Computed values

[DFT-HSE06] BeAg2SnSe4 (I-42m), +1% biaxial strain in the (001) plane: calculated band gap = 0.7 eV
[HSE12] rhombohedral TaBiBa2O6 (R-3, rhombohedral) (remark: doubtful: the cell's symmetry or starting geometry may have kept it from a lower structure): calculated band gap = 3.9 eV; vs expt.: TaBiBa2O6 (R-3): band gap 3.2 eV (film, 40 nm, optical absorption)
[DFT (LDA)] rhombohedral chromium diboride (R-3m, rhombohedral): calculated band gap = 0.0 eV; vs expt.: CrB2 (P6/mmm): band gap 0 eV (a metal, no gap)
[AM05] monoclinic Sn5Au6 (C2/c, monoclinic), (001) in-plane biaxial strain of +1.5%: calculated band gap = 0.0 eV
[PBEsol+DMFT] monoclinic Pt5Cr (Pm, monoclinic), under uniaxial strain of +2.4% in the [010] direction, other dimensions fixed: calculated band gap = 0.0 eV
[DFT-PBEsol] RuMn3Ag2 (Pm): calculated band gap = 0.0 eV
[DFT-HSE06] tetragonal AlAuGeSe4 (I-4, tetragonal), fixed AuAlSiSe4 cell: calculated band gap = 1.9 eV
[DFT-HSE06] orthorhombic ordered Sn0.5Ge0.5O2 (Cmmm, orthorhombic), (100) in-plane biaxial strain of -1.2%: calculated band gap = 3.1 eV
[BEEF-vdW] orthorhombic Halon 1301 (Cmc21, orthorhombic): calculated band gap = 4.7 eV
[HSE06+D3(BJ)] 1T-titanium disulfide, -2% uniaxial deformation along [0001]: calculated band gap = 0.6 eV; vs expt.: unstrained TiS2 (P-3m1): band gap 0.2 eV (approximate, degenerate semiconductor)
[rVV10] cubic Rn (Im-3m, cubic), P = 1.5 GPa: calculated band gap = 4.3 eV
[DFT-HSE06] LaAlSiO (P63mc), at 7.5 GPa: calculated band gap = 1.0 eV
[HSE06+D3(BJ)] Hf3Te2 (I4/mmm): calculated band gap = 0.0 eV
[GW (G₀W₀@r²SCAN)] RbSrRhF6 (F-43m): calculated band gap = 6.2 eV
[HSE06+D3] high-temperature copper(I) cyanide, fixed AgCN cell (remark: doubtful: it relaxed to a cell whose proportions differ from the given one's by over 8%): calculated band gap = 4.5 eV
[DFT-HSE06] orthorhombic Sc2S2Te (Immm, orthorhombic), biaxially strained by +3% in the (001) plane, cell otherwise fixed: calculated band gap = 1.9 eV